DFT results

| crystal | symmetry | case | expt. | method | remark | result |
|---|---|---|---|---|---|---|
| trigonal ordered CaI1.5Br0.5 | P-3m1 | - | - | LDA | - | conduction-band effective mass 0.36 m₀ |
| tetragonal Ba2RuNbO6 | I4/mmm | - | - | BEEF-vdW | - | calculated band gap 0.00 eV |
| orthorhombic Y4AsSb2Se | Imma | Imma configuration, 46% heteroatomic pairs | - | r2SCAN | - | E_form -1.69 eV/atom |
| Na2BrI | R-3m | - | - | LDA | - | V/N 27.5 Å³/atom |
| TiMo3SSe7 | Pm | - | - | r2SCAN | - | density of states N(E) averaged over approximately EF ± 0.4 eV 0.353 states/eV per atom |
| rutile SnO2 | - | - | band gap 3.7 eV (rutile) | WC | - | calculated band gap 0.29 eV |
| LaInCu2Te4 | P2/m | - | - | PET-OMat-S (machine-learned potential) | - | E_form -0.54 eV/atom |
| orthorhombic MnFe2PdNi2 | Pmmm | - | - | r2SCAN | - | density of states N(E) averaged over approximately EF ± 0.4 eV 0.611 states/eV per atom; largest local magnetic moment (spin contribution) 3.552 μ_B |
| tetragonal URuSn5 | P4/mmm | - | - | MACE-MPA-0 (machine-learned potential) | without LO-TO splitting | ω_max(Γ) 164 1/cm |
| monoclinic Y2PdPb | P2_1/m | - | - | r2SCAN | - | V/N 25.8 Å³/atom |
| rhombohedral As2Te3 | - | +1.5% (0001) biaxial strain | unstrained As2Te3 (C2/m): volume 28.45 Å³/atom (diffraction) | r2SCAN+D4 | - | V/N 28.6 Å³/atom |
| laitakarite (Bi4Se3) | R-3m | uniaxial strain ∥ [11-20]: +1.2% | unstrained Bi4Se3 (R-3m): a = 4.27, c = 39.9 Å (single crystal) | r2SCAN+D3(BJ) | - | unit cell dimension a 4.271 Å; cell length c 40.54 Å; density ρ 8.283 g/cc; average nearest-neighbor distance 2.944 Å; minimum first-shell distance around Bi 2.881 Å; maximum first-shell bond length around bismuth 3.090 Å |
| trigonal CoNi4Al5 | P3m1 | -3.6% (0001) biaxial strain | - | LDA | - | calculated band gap 0.00 eV |
| ZrCu2Sn | P63/mmc | - | - | PBEsol | - | R(589 nm) 55.69 %; 589 nm refractive index 4.694; absorption index k at 589 nm 3.155; 193 nm refractive index 1.411; absorption index k at 193 nm 2.340 |
| monoclinic C6H6BrN | P2_1/m | at 3 GPa | C6H6BrN (P21/m) at ambient pressure: volume 11.43 Å³/atom (120 K, diffraction) | PET-OMAD-S+D3(BJ) (machine-learned potential) | - | V/N 8.9 Å³/atom |
| 1T-HfTe2 | P-3m1 | -1.2% (0001) biaxial strain | - | r2SCAN+D3(BJ) | - | strain perpendicular to the (0001) plane 0.622 % |
| RbKTiCl6 | I-4 | - | - | HSE06 | - | E_form -1.95 eV/atom |
| tetragonal Rh2CoPb | I4/mmm | - | - | PBEsol | - | V/N 14.9 Å³/atom |
| half-Heusler TiPtGe | F-43m | [001], [110] shear strain component = +3.6% | - | LDA | doubtful | conduction-band effective mass 0.53 m₀ |
| Sn4H8N2S2 | C2/c | -2% biaxial strain in the (001) plane | - | rVV10 | - | calculated direct band gap 1.194 eV |
| rhombohedral Ag3NO3Se | R3c | - | - | HLE17 | - | hole effective mass mh* harmonically averaged over directions 1.690 m₀ |
| monoclinic CrAsS2 | C2/m | - | - | r2SCAN | - | magnetization M 0.00 μB/atom |
| trigonal TiMo3V2N6 | P3m1 | - | - | AM05 | - | calculated band gap 0.00 eV |
| tetragonal Hf2Pt2Co2ZnGa | P-4m2 | uniaxial strain ∥ [110]: +0.75% | - | MACE-MPA-0 (machine-learned potential) | - | E_strain -0.575 meV atom⁻¹; σ (uniaxial, tension positive) -1.733 GPa |